DFT results

## PbO2 (lead dioxide) (#14)
r2SCAN results
calculated band gap: 0.00 eV
experiment: PbO2 (β, P42/mnm): optical gap 1.7 eV

## Ba3SnGe3Se (#62)
HSE06 results
calculated band gap: 1.28 eV

## Y3SbS6 (#148)
DD-r2SCANH with spin-orbit coupling results
calculated band gap: 2.49 eV

## GdCu11(BO4)(PO4)3 (#8)
HSE06 results
calculated band gap: 2.11 eV

## Y2Ni4Ga3 (Cmce)
r2SCAN results
calculated band gap: 0.00 eV

## MgTcSi62 (#160)
HSE06 results
calculated band gap: 0.65 eV

## Sn2GeO6 (#150)
HSE06 results
calculated band gap: 3.37 eV

## Sr5O2(AsO3)(AsO4) (#4)
HSE06 results
calculated band gap: 4.20 eV

## CaCu2Se2 (#164)
DD-RSH-CAM with spin-orbit coupling results
calculated band gap: 2.32 eV

## cobalt chromite spinel
r2SCAN results
calculated band gap: 1.67 eV
experiment: band gap 2.5 eV (single crystal, 10 K, optical conductivity onset from reflectivity)

## Al5O6(AsO4) (#1)
HSE06 results
calculated band gap: 5.37 eV

## SbF3 (antimony trifluoride) (#40)
optB86b-vdW results
calculated band gap: 4.59 eV
experiment: optical gap 4.3 eV (UV-vis-NIR absorption edge)

## Ni(BF4)F (#85)
r2SCAN+U results
calculated band gap: 4.72 eV

## CrTa12O33 (C2)
r2SCAN results
calculated band gap: 2.07 eV

## In12Ga11Ge2P23 (Pmm2)
r2SCANh results
calculated band gap: 0.84 eV

## Li3AcN2 (#206)
r2SCAN results
calculated band gap: 1.37 eV

## Ba4Sb2Te (Pnma)
HSE06 results
calculated band gap: 1.48 eV

## ordered In0.75Ga0.25P (#115)
r2SCAN+rVV10 results
calculated band gap: 1.19 eV
experiment: In0.75Ga0.25P (P63mc): band gap 1.6 eV (nanostructure, 10 K, photoluminescence assigned to band-to-band emission)

## InNbMoO7 (#11)
DD-r2SCANH with spin-orbit coupling results
calculated band gap: 3.04 eV

## YPt8Cu4 (#139)
r2SCAN results
calculated band gap: 0.00 eV

## Ca26ThC27Se9 (#156)
B3LYP results
calculated band gap: 0.00 eV

## SrLaMnAlO6 (#194)
HSE06 results
calculated band gap: 3.51 eV

## Bi2Sn2Se5 (#11)
HSE06 results
calculated band gap: 0.75 eV

## Ba4Bi2InGaO12 (#148)
HSE06 results
calculated band gap: 0.93 eV

## Cs3W2Si2N8 (P-4m2)
r2SCAN results
calculated band gap: 0.00 eV

## BiBeSiBO6 (#29)
HSE06 results
calculated band gap: 5.35 eV

## ordered CdTe0.5Se0.5 (#122)
HSE06 results
calculated band gap: 1.41 eV

## B3As2O6F3 (#167)
HSE06 results
calculated band gap: 6.58 eV

## HgMnTeO6 (#33)
HSE06 results
calculated band gap: 2.87 eV

## KAl3As2S2 (#119)
HSE06 results
calculated band gap: 2.52 eV

## TlLa8Ga3N12 (#2)
HSE06 results
calculated band gap: 2.67 eV

## K2ZnHfSeS3 (#8)
r2SCAN results
calculated band gap: 1.41 eV